Computed values

TiAsTe [Immm]
functional: DFT-LDA
remark: doubtful
D(E) averaged from about 0.2 eV below to about 0.2 eV above EF: 0.147 states/eV per atom

Y6FeCu3 intermetallic [P-6]
functional: PBE+rVV10L
remark: doubtful: it includes the strain energy of another functional's geometry
Y3Cu2–Y3Fe2 mixing energy (P63/m endmembers as reference): 7.427 meV per atom

ordered Sc0.875In0.125N [C2/m], neutral v(Sc) (site 4 of 4), 32-atom supercell
functional: DFT (PBE)
remark: doubtful
total magnetization of the cell: 0.356 Bohr magnetons
maximum local spin moment: 0.057 Bohr magnetons

Tl2O (thallium oxide), two-dimensional crystal
functional: rSCAN
calculated widest DOS gap near the Fermi level EF: 1.225 eV
calculated ε(lowest unoccupied) − ε(highest occupied): 1.225 eV

CrB-type CaSi(001) surface [Cmcm], 5.8 Å thick
functional: r2SCAN meta-GGA
D(E) averaged from about 0.2 eV below to about 0.2 eV above EF: 1.075 states/eV per atom

PtCrSb2 (platinum chromium antimonide), thin film exposing the (10-10) face, approximately 7 Å thick, with As on the outermost Sb sites
functional: DFT (PBEsol)
mean nearest-neighbour (NN) spacing: 2.611 angstrom
thickness between the outermost atoms: 5.197 angstrom
shortest interatomic distance between a substituted site and the remainder of the film: 2.595 angstrom

HfVS4 (hafnium vanadium sulfide) [P2/m]
functional: PBE+D3(BJ)
D(E) averaged from about 0.2 eV below to about 0.2 eV above EF: 0.461 states/eV per atom
spin polarization near EF: 87.08 %
maximum local spin moment: 1.020 Bohr magnetons

NbVN2 [P-6m2]
functional: r2SCAN meta-GGA
D(E) averaged from about 0.4 eV below to about 0.4 eV above EF: 0.146 states/eV per atom

Pt2Ni2GeSi [P3m1]
functional: SevenNet-l3i5 (machine-learned potential)
enthalpy of formation: -0.4 eV/atom

In3Ga4As7 (indium gallium arsenide) [Cm], neutral v(As) (site 1 of 7), 42-atom supercell
functional: DFT (PBE)
remark: doubtful: the moment doesn't fit the electron count, so bands are partly filled on this k-mesh
total magnetization of the cell: 0.556 Bohr magnetons
maximum local spin moment: 0.056 Bohr magnetons

zinc-blende CdS
functional: DFT-LDA
volume: 24 A^3/atom
observed: volume = 24.81 Å³/atom (diffraction)

Hf3VSe8 [C2/m], sheet, 1 layer
functional: PBE+D3(BJ)
remark: doubtful
D(E) averaged from about 0.2 eV below to about 0.2 eV above EF: 0.495 states/eV per atom